Simulation summary

* Ba1 O8 P2 Ti1 in P-3m1: r²SCAN ΔH_f -2.95 eV per atom
* Fe2MnGa in Immm, (100) surface: r²SCAN γ_surf 1.77 J/m2
* Ba4Ti3O10 in I4/mmm: HSE06 calculated minimum direct band gap 3.36 eV
* KCaCuMg2V3O12 in C2/c: r2SCAN+U modulus of rigidity 41.6 GPa, E 109 GPa
* Lu1 Mn4 Sc3 Si4 in Pm: r²SCAN largest atom-resolved magnetic moment 3.44 μ_B, saturation magnetization 0.00 T, magnitude of the spin polarisation P at the Fermi energy 0.00 %, FM stabilisation energy against the most favourable competing order -126 meV per magnetic atom
* Ga1 N1 V3 in Cmcm: r²SCAN (remark: the magnetic order is undecided) largest atom-resolved magnetic moment 0.51 μ_B, saturation magnetization 0.00 T, magnitude of the spin polarisation P at the Fermi energy 0.00 %, FM stabilisation energy against the most favourable competing order -4 meV per magnetic atom
* Sr(SH)I in P63mc: r2SCAN+rVV10 ΔH_f -1.42 eV per atom
* S2 Ti5 in C2/c: r²SCAN B_0 144 GPa
* Co2 K6 O5 in P42/mnm: r2SCAN+rVV10 largest atom-resolved magnetic moment 2.23 μ_B, saturation magnetization 0.00 T, FM stabilisation energy against the most favourable competing order -97 meV per magnetic atom
* P3 Sb1 Sn2 Zn2 in C2: a photovoltaic cell's simulation (drift-diffusion, with HSE06's gap and AMSET on r2SCAN's bands) η_PV (520 nm laser illumination) 24.1 %, fill factor (FF) under a 520 nm laser 79 %, short-circuit responsivity under a 520 nm laser 418 mA/W, open-circuit photovoltage under laser excitation at 520 nm 0.73 V
* Li5SbO5 in C2/m: r²SCAN volume per atom 9.7 Å³/atom; vs experimental value: volume = 9.64 Å³/atom (diffraction)
* Si1 Tc2 W1 in Fm-3m: r2SCAN+DMFT at 600 K with a fixed double counting, paramagnetic paramagnetic DMFT band gap 0.0 eV, DMFT mass enhancement 1.08, DMFT electronic specific heat coefficient per formula unit 2.7 mJ/(mol K²), instantaneous local moment (DFT+DMFT) 1.596 μ_B
* Ag1 Hg1 Sb1 Se2 in P21/m: r2SCAN+rVV10 volume per atom 28.4 Å³/atom
* Mg3Ni7As4 in C2/m: r²SCAN modulus of rigidity 43 GPa, E 117 GPa
* Ge3 Y5(11-22) slab in P63/mcm: r²SCAN work function Φ 3.24 eV
* Ir1 La2 Mn3 Si4 in P-4m2: r²SCAN modulus of rigidity 69 GPa, E 168 GPa
* ordered ZnSe0.5S0.5 in I-42d: r²SCAN D_calc 4.76 g/cm3, E_hull (compound itself excluded from the hull) 6 meV/atom
* Cu3 S2 Tl1 in C2/m: r²SCAN ΔH_f -0.29 eV per atom; vs experimental value: formation enthalpy = -145.8 kJ/mol (298 K, EMF)
* Ge2 Mg6 Si1 in Immm: r²SCAN ΔH_f -0.30 eV per atom
* Bi1 K1 P2 S6(101) slab in P21: r2SCAN+rVV10 ionization potential 5.78 eV
* Ge2 V1(11-20) slab in P6222: r²SCAN work function Φ 4.19 eV
* Cr1 O4 Ti1 in I41md, bands: r2scan, kelvin: 600: r2SCAN+DMFT on the frontier bands at 600 K instantaneous on-site magnetic moment along a single axis from dynamical mean-field theory applied to the frontier bands 1.99 μ_B
* Ag1 Ga1 Mg1 Te3(010) slab in Cm: r²SCAN ionization potential 5.39 eV
* Ti2ZnGa3 in Cmmm: r2SCAN with the coupling to phonons γ (r2SCAN) 7.53 mJ/(mol K²)